Ti2AlCu in P4/mmm, no. 123
functional: LDA
density of states within about 0.2 eV of the Fermi level: 0.852 states/eV per atom
mean Fermi velocity: 2.779 10⁵ m/s

HfZrSi2O8 in I-4m2, no. 119
functional: PBE
elastic constant C33: 449.8 GPa
elastic constant C44: 102.5 GPa

ordered Hf0.75Zr0.25O2 in P-42m, no. 111, -3% uniaxial strain along [001]
functional: r²SCAN
lowest optical phonon at the zone centre (negative if imaginary): 80.72 cm⁻¹
mean electronic relative permittivity: 4.879
long-wavelength refractive index (mean over directions): 2.209
birefringence (extraordinary less ordinary index): -0.119

RuCo2NiSi8 in R3m, +2.25% biaxial strain in the (0001) plane
functional: PBE
density of states within about 0.4 eV of the Fermi level: 0.365 states/eV per atom
mean in-plane stress, positive in tension: 5.481 GPa

Fe3NiB4 in Cm, no. 8
functional: MACE-MPA-0 (machine-learned potential)
formation energy: -0.3 eV/atom

NaCl-type SnSe
functional: LDA
volume: 26 Å³/atom
experimental value: volume 27.27 Å³/atom (diffraction)

AlBiFe2O6 in R3, no. 146
functional: HSE06
magnetic moment: 0.0 μB/atom

TiTaRuAl in P4mm
functional: LDA
formation energy: -0.3 eV/atom